DFT results

formula; symmetry; functional; result; expt.
Si3PH6; I213; DD-r²SCANH; offset of the lowest direct gap above the band gap computed with DD-r²SCANH 0.01 eV; -
α-BiFeO3; -; HSE06; "HSE06 bulk modulus 96 GPa; elastic shear modulus μ at the HSE06 level 35 GPa; elastic modulus E at the HSE06 level 95 GPa"; bulk modulus = 100 GPa (powder, synchrotron XRD in a diamond anvil cell at room temperature)
triclinic Fe2Al2Si3; P-1; r2SCAN; theoretical bandgap 0.0 eV; -
trigonal Ga2TaO5; P-3m1; r2SCAN; magnetic moment 0.0 Bohr magnetons per atom; -
hexagonal Pd6GaSb2; P-62m; r2SCAN; "exothermicity of reaction with solid S 0.53 eV per S atom; first-stage gravimetric S uptake capacity 7.3 %"; -
orthorhombic B2O3(110) surface; Imm2; r2SCAN; surface energy σ 0.6 J/m²; B2O3 (phase not stated): mean surface energy = 0.096 J/m² (solid)
CuMg3SbF5; P21; r²SCAN+rVV10; formation enthalpy -2.9 eV/atom; -
rhombohedral CoIrO3; R3c; r²SCAN+U; magnetic moment 0.8 Bohr magnetons per atom; -